Computed values

When RbHf<sub>6</sub>(CN<sub>2</sub>)<sub>2</sub>F<sub>21</sub> (C2/m) is calculated with r²SCANh, of the electrons alone, at long wavelengths, the birefringence is 0.310 and the refractive index is 1.551.
We ran r2SCAN on Mg<sub>2</sub>HgTe<sub>3</sub> (P6<sub>1</sub>) and found that its elastic shear modulus is 13 GPa and its E-modulus is 35 GPa.
We ran HSE06 on SnGe<sub>7</sub>B<sub>24</sub> (Cm) and found that its magnetic moment is 0.0 μB/atom.
When a (001)-oriented surface of nickel monophosphide (Pbca) (spin polarization neglected) is calculated with r2SCAN, the γ<sub>surf</sub> is 0.9 J m-2.
We ran r2SCAN on AlSiCN (P3m1) (temperature: 300) and found that its κ<sub>L</sub> along c at 300 K (r2SCAN-BTE) is 233.46 W/(m K).
When Ga<sub>2</sub>TeSe (R3m) is calculated with r2SCAN, the electronic contribution to the dielectric constant from r2SCAN is 7.96.
We ran r²SCAN+D4 on Nb<sub>2</sub>CSe<sub>2</sub> (P-3m1) and found that its elastic shear modulus is 46 GPa and its E-modulus is 112 GPa.
We ran HSE06 on MgZrN<sub>2</sub> (R-3m) and found that its theoretical direct band gap is 3.17 eV.
We ran r2SCAN on Ca<sub>2</sub>PbZr<sub>3</sub>O<sub>9</sub> (Pnma) and found that its elastic shear modulus is 85 GPa and its E-modulus is 217 GPa.
We ran r2SCAN on R-niobium pentoxide (temperature: 300) and found that its r2SCAN Boltzmann-transport lattice thermal conductivity κ<sub>l</sub> along the best-conducting direction at 300 K is 10.75 W/(m K), its Tr(κ<sub>L</sub>)/3 of the isotopically pure material at 300 K (BTE, r2SCAN functional) is 9.42 W/(m K), its four-phonon scattering rate of heat-carrying phonons normalized to their total rate at 300 K (Boltzmann equation, r2SCAN functional) is 9.0 %, its cutoff MFP giving half of the total lattice thermal conductivity at 300 K by the BTE with the r2SCAN meta-GGA is 22.6 nm, its lattice thermal conductivity along the a axis at 300 K from the Boltzmann transport equation with r2SCAN is 7.08 W/(m K) and its κ<sub>L</sub> along b at 300 K (r2SCAN, phonon BTE) is 10.75 W/(m K). In experiments on Nb2O5 (amorphous), the thermal conductivity is 1 W/(m K) (film, 298 K, before heating, picosecond thermoreflectance).
When a (110)-oriented surface of Li<sub>2</sub>PtSi (F-43m) is calculated with r2SCAN, the γ<sub>surf</sub> is 1.0 J m-2.
We ran r2SCAN on Hf<sub>4</sub>C<sub>3</sub>Br<sub>2</sub> (P-3m1) and found that its magnetic moment is 0.0 μB/atom.
We ran HSE06 on BaAu2S2 (I41/amd) and found that its theoretical direct band gap is 2.49 eV. When BaAu2S2 (I41/amd) is measured, the band gap is 2.49 eV.
We ran r²SCAN+rVV10 on BeCd<sub>2</sub>ZnAs<sub>8</sub> (C222) and found that its theoretical bandgap is 1.1 eV.
When NaInSnP<sub>2</sub> (R3m) is calculated with r²SCAN+rVV10, the ρ<sub>calc</sub> is 4.24 g/cm3, the energy relative to competing phases is 12 meV per atom and the atomisation energy per atom is 3.23 eV/atom.
When VS<sub>3</sub> (P2<sub>1</sub>/m) is calculated with Boltzmann equation in r²SCAN+rVV10 (remark: without scattering by spins), the max-to-min anisotropy ratio of the phonon thermal conductivity at 300 K from r²SCAN BTE calculations is 10.56, the r2SCAN BTE phonon thermal conductivity κ<sub>ph</sub> in the direction of poorest heat conduction at 300 K is 1.28 W/(m K), the direction-averaged lattice contribution to the thermal conductivity at 300 K from Boltzmann transport theory at the r2SCAN level is 8.05 W/(m K) and the mean phonon thermal conductivity κ<sub>ph</sub> at 300 K and 20 nm grain size calculated using r2SCAN with van der Waals corrections is 3.5 W/(m K).